Calculated properties

compound	space group	case	theory	remark	λ	electronic mean free path ℓ at 300 K [nm]	expt.
MnP-type nickel monosilicide	Pnma, no. 62	-	r2SCAN	-	0.229	14.32	-
WNbCN	Pmma	-	r2SCAN	-	0.237	12.82	-
LiZr3	Pmmn	-	PBEsol	doubtful	1.023	1.349	-
TaNiSi	F-43m	at 5 GPa	r2SCAN	doubtful	1.256	1.494	-
InSc3B4	Pmmm, no. 47	-	r2SCAN	-	0.317	8.718	-
Ag2Au	Cmcm	-	r2SCAN	-	0.180	32.36	-
Zn2ZrSc	Fm-3m, no. 225	-	r2SCAN	-	0.394	3.267	-
B1 columbium carbide	-	+1% biaxial strain in the (110) plane	r2SCAN	doubtful	1.121	2.758	unstrained NbC (rock salt, Fm-3m): electron–phonon coupling constant 0.6 (powder, by McMillan's formula, specific heat and Tc with McMillan formula)